First-principles data

| compound | symmetry | case | theory | remark | result | observed |
|---|---|---|---|---|---|---|
| H$_{2}$InF$_{5}$ | P1 | - | r²SCAN+D3(BJ) | - | crystallographic density D$_{x}$ 3.735 g cm⁻³; mean nearest-neighbour (NN) spacing 1.369 Å; lattice parameter a 4.078 Å; unit cell dimension b 4.213 Å; c-axis length 5.773 Å; average first-shell bond length around the F site 1.475 Å | - |
| CdSnPAs | I212121 | - | LDA | doubtful: it includes the strain energy of another functional's geometry | enthalpy of formation -0.07 eV/atom | - |
| matlockite-type SrFI | - | - | PET-MAD-S 1.6 (machine-learned potential) | - | volume 27.2 A^3/atom | - |
| cubic BaFeO$_{3}$ | Pm-3m | at 1.5 GPa | sX-LDA | - | highest spin magnetic moment among all atomic sites 4.433 Bohr magnetons | - |
| TiRuNi$_{2}$ | P4/mmm | - | OFR2 | - | DOS within ~0.2 eV of E$_{F}$ 1.139 states/eV per atom; average Fermi velocity 2.427 10⁵ m/s | - |
| AlGa3TeSe2S | Pm | - | rev-vdW-DF2 | - | hole effective mass (harmonic mean over directions) 0.340 m_0 | - |
| In$_{5}$P$_{4}$Sb | I-4 | - | HSE06 | - | calculated energy band gap 1.08 eV | - |
| B$_{4}$N$_{2}$PAs | P3m1 | at 12 GPa | r2SCAN | - | ΔV/V -5.192 % | - |
| Cu$_{4}$Sn | I4/m | under biaxial strain of +1.6% in the (001) plane, other dimensions fixed | r2SCAN | without LO-TO splitting | highest Γ-point phonon frequency 186 cm-1 | - |
| scheelite-type SrMoO4 | I41/a | - | PBEsol | - | mean κ$_{lat}$ (T = 300 K) 3.099 W m⁻¹ K⁻¹; lattice thermal conductivity perpendicular to the c axis at 300 K 3.281 W m⁻¹ K⁻¹; lattice contribution to the c-axis thermal conductivity at 300 K 2.734 W m⁻¹ K⁻¹; mean phonon thermal conductivity κ$_{ph}$ at 300 K, excluding phonon-isotope scattering 3.134 W m⁻¹ K⁻¹ | thermal conductivity 4.2 W/(m K) (tetragonal, single crystal, along c, 300 K), thermal conductivity 4.04 W/(m K) (in the basal plane, 295 K, quoted from Flournoy and Brixner 1965) |
| Mg2Hg2SSe3 | P3m1 | - | PET-OMAD-S (machine-learned potential) | without LO-TO splitting | highest Γ-point phonon frequency 338 cm-1 | - |
| Mo$_{2}$RhNi | P4/mmm | - | PBEsol | - | DOS within ~0.2 eV of E$_{F}$ 0.848 states/eV per atom; average Fermi velocity 3.467 10⁵ m/s; Hill-averaged shear modulus G$_{H}$ 124.8 GPa; aggregate Young's modulus Y (VRH) 325.7 GPa; second-order elastic constant C$_{11}$ 361.8 GPa; second-order elastic constant C$_{12}$ 253.8 GPa | - |